| compound | space group | system | expt. | method | remark | result |
|---|---|---|---|---|---|---|
| WMoGe2Si2 | - | (100) film, about 8 Å thick (on the ordered crystal's own axes) | - | DFT (PBE) | - | lattice constant a 3.281 Å; lattice constant b 6.570 Å; mean distance to the nearest neighbour 2.593 Å; height between the outermost atoms 6.927 Å |
| GeSiZr(010) | No. 43 | 6.8 Å film | - | optB88-vdW | - | density of states within about 0.2 eV of the Fermi level 0.681 states/eV per atom |
| Li2Sn5 | P4/mbm | (100) surface, 15.3 Å film | - | DFT-LDA | doubtful: it includes the strain energy of another functional's geometry | surface energy 0.61 J/m2 |
| Bi2OS2 | - | Zn substituting for Bi (4-fold site) in a sheet, 1 in 8 | - | DFT (PBEsol) | doubtful | net spin moment of the cell 0.182 μB; largest spin moment on one atom 0.037 μB |
| AlSb | I-4m2 | Sn substituting for Al, under -1.5% of biaxial strain in the (001) plane, 6.25% Sn | undoped AlSb (sphalerite, F-43m): band gap = 1.58 eV (300 K, indirect) | revPBE+D3 | - | theoretical widest gap near the Fermi level 0.694 eV; theoretical gap between filled and empty levels 0.000 eV |
| ReSi4Ta | No. 12 | - | - | PET-OMAD-S (machine-learned potential) | - | formation energy -0.46 eV/atom |
| 3C-SiC | F-43m | (110) surface, 7.8 Å film, hydrogen-capped | - | DFT-LDA | doubtful: it includes the strain energy of another functional's geometry | surface energy relative to the bulk and H2 molecules -0.189 J/m² |
| Al5As4GaSb2 | No. 1 | V_Sb⁰ (next to 3 Al and 1 Ga), 24-atom cell | - | DFT (PBEsol) | - | theoretical gap between filled and empty levels 0.000 eV |
| PtSSe3Sn | No. 156 | Li_i⁰, 24-atom cell | - | optB88-vdW | - | density of states within about 0.4 eV of the Fermi level 0.221 states/eV per atom |
| PdPtSi2 | No. 11 | - | - | DFT (PBEsol) | - | formation energy -0.70 eV/atom |
| ordered Mo0.5W0.5S2 | No. 187 | under +1.6% of biaxial strain in the (0001) plane | - | rev-vdW-DF2 | - | lattice constant a 3.219 Å; lattice constant c 12.28 Å |
| ordered CdS0.4Se0.2Te0.4 | No. 8 | S_i⁰, 30-atom cell, from the pure elements | - | LAK | doubtful: it includes the strain energy of another functional's geometry | formation energy 1.29 eV |
| LaNi2B2C (lanthanum nickel borocarbide) | No. 139 | V_La⁰, 30-atom cell | - | LAK | - | density of states within about 0.4 eV of the Fermi level 0.290 states/eV per atom |
| WTe2 | - | P substituting for Te in a sheet, 1 in 24 | - | DFT (PBE) | doubtful | work function 4.74 eV |
| eta-AuSn4 | No. 68 | - | AuSn4 (Aea2): formation enthalpy = -39.5 kJ/mol (by solution calorimetry) | PET-MAD-S 1.6 (machine-learned potential) | - | formation energy 0.03 eV/atom |
| ScTaC2 | R-3m | (11-20) surface, 6.3 Å film | - | DFT-LDA | - | density of states within about 0.2 eV of the Fermi level 0.217 states/eV per atom |
| Au3Bi3In2Sn | No. 156 | - | - | DFT (PBE) | - | theoretical band gap 0.00 eV |
| Bi3N8V3 | No. 6 | Si_Bi (site 1 of 3), 1 in 6 | - | DFT-LDA | - | substitution energy -1.92 eV |
| AgLaSb2(100) | No. 129 | 8.8 Å film | - | DFT (r2SCAN) | doubtful: it includes the strain energy of another functional's geometry | surface energy 0.92 J/m2 |
| fcc nickel(110) | - | 8.7 Å film | - | DFT (PBEsol) | - | density of states within about 0.2 eV of the Fermi level 1.942 states/eV per atom; spin polarisation near the Fermi level -80.92 %; largest spin moment on one atom 0.771 μB |
| CdCl6Mg2 | No. 162 | - | - | PBEsol+D3(BJ) | - | volume 21.8 Å³/atom |
| BeCGeTe | No. 24 | V_Te⁰, under +3% of biaxial strain in the (010) plane (on the ordered crystal's own axes), 32-atom cell, from the pure elements | - | DFT-LDA | doubtful: it includes the strain energy of another functional's geometry | formation energy 0.58 eV |
| AlInN6Sc3Y | No. 25 | - | - | RPBE | doubtful: it includes the strain energy of another functional's geometry | energy of mixing from YSc3In2N6 and YSc3Al2N6 in the Pmm2 structure 40.97 meV/atom |
| ordered Hf0.75Zr0.25O2 | No. 1 | - | - | DFT (PBEsol) | - | volume 11.4 Å³/atom |
| ordered Hf0.5Ti0.5Si2 | No. 38 | - | - | DFT (PBEsol) | - | density of states within about 0.2 eV of the Fermi level 0.232 states/eV per atom |
| ordered In0.5Ga0.5As(11-20) | No. 156 | 6.2 Å film | - | DFT (r2SCAN) | - | surface energy 0.55 J/m2 |
| C4HfNb2V(11-20) | No. 160 | 6.3 Å film | - | DFT (r2SCAN) | - | work function 3.75 eV |
| Al2CuNi | No. 10 | Si_Al (next to 6 Al, 2 Cu and 4 Ni), 1 in 16 | - | MACE-MPA-0 (machine-learned potential) | - | substitution energy 0.21 eV |
| Cl6CsRbSn | No. 216 | V_Rb⁰, 36-atom cell, from the pure elements | - | DFT (PBEsol) | - | formation energy 5.42 eV |
| diamond cubic elemental silicon(311) | - | 9.8 Å film, hydrogen-capped | bulk Si (diamond, Fd-3m): band gap = 1.17 eV | DFT (PBEsol) | - | theoretical band gap 1.18 eV |
| ordered W0.5Mo0.5N(11-20) | No. 187 | 7.1 Å film | - | DFT (PBEsol) | - | density of states within about 0.2 eV of the Fermi level 0.622 states/eV per atom |
| CdTiCl6 | - | sheet | - | AM05 | - | electron affinity 5.70 eV |